Calculated properties

We ran DFT-HSE06 on RhTaO4 (P2/c) and found that its calculated largest gap near E_F is 2.311 eV and its calculated E_LUMO − E_HOMO is 2.311 eV.
When Sc6AlGaO (F-43m) is calculated with DFT (LDA), the mean atomic volume is 17.6 Å^3/atom.
When LiO (Pnma) is calculated with DFT-HSE06, the mean atomic volume is 8.1 Å^3/atom. Experimentally, LiO (P63/mmc) has a volume of 8.37 Å³/atom (diffraction).
When In2GaAs2Sb (P-3m1) is calculated with PET-OMat-S (machine-learned potential), the ΔE_f is 0.01 eV per atom.
When Sb_i^0 in Ga6AlAs6Sb (R3m) (supercell size: 42 atoms) is calculated with DFT-HSE06, the calculated E_LUMO − E_HOMO is 0.000 eV.
When a neutral Al vacancy (14-fold site) in IrCuAl2 (Cmme) (32-atom cell) is calculated with DFT-r2SCAN, the average displacement of first-nearest-neighbor atoms away from the defect site is -0.028 angstrom and the displacement d_max of the most displaced host atom is 0.086 angstrom.
When Mo substituting for W in Ca2FeWO6 (R3) (1 in 4) is calculated with DFT-PBEsol, the density of electronic states g(E) within roughly 0.4 eV on either side of the Fermi level is 0.264 states/eV per atom, the spin polarisation near the Fermi level is -97.31 %, the total spin magnetic moment of the cell is 16 μ_B and the highest spin moment of any atom is 3.567 μ_B.
When V_O^0 (4-fold site) in calcium tungstate (P2/c) (supercell size: 24 atoms, reference: pure elements) is calculated with r2SCAN+D3(BJ), the formation energy E_f is 5.57 eV.
When V_S^0 in MoSTe (P-6m2) (supercell size: 54 atoms, reference: pure elements) is calculated with rVV10, the formation energy E_f is 3.48 eV.
We ran DFT-PBEsol on RbBeCl3 (Cmc2_1) and found that its direction-averaged hole mass m_h (harmonic mean) is 1.850 m_0.
When Ga substituting for B in YPt6B2 (P-31m) (1 in 6) is calculated with DFT-PBEsol, the substitution energy is 1.62 eV.
We ran HISS+SOC on the (101) Ba4SnP surface (P4/mmm) (13.7 Å thin film) (remark: doubtful: it includes the strain energy of another functional's geometry) and found that its surface formation energy is 0.34 J m⁻².
When the (010) TiCoAl4 surface (Amm2) (9.8 Å thin film) is calculated with vdW-DF3-opt2, the work function Φ is 4.40 eV.
We ran DFT-PBEsol on Hf_Ca in ordered Ba0.75Ca0.25 (C2/m) (1 in every 8 substituted) and found that its density of electronic states g(E) within roughly 0.4 eV on either side of the Fermi level is 1.718 states/eV per atom.
We ran DFT (LDA) on the (010) surface of Ba3NF3 (P21/m) (6.0 Å film) and found that its ionization potential is 2.49 eV.
When a thin film exposing the (11-20) face of SrCaRhGa (around 11 Å in thickness, indices relative to the ordered structure's axes, outermost Ga exchanged for Sn) is calculated with DFT-PBEsol, the work function Φ is 3.31 eV.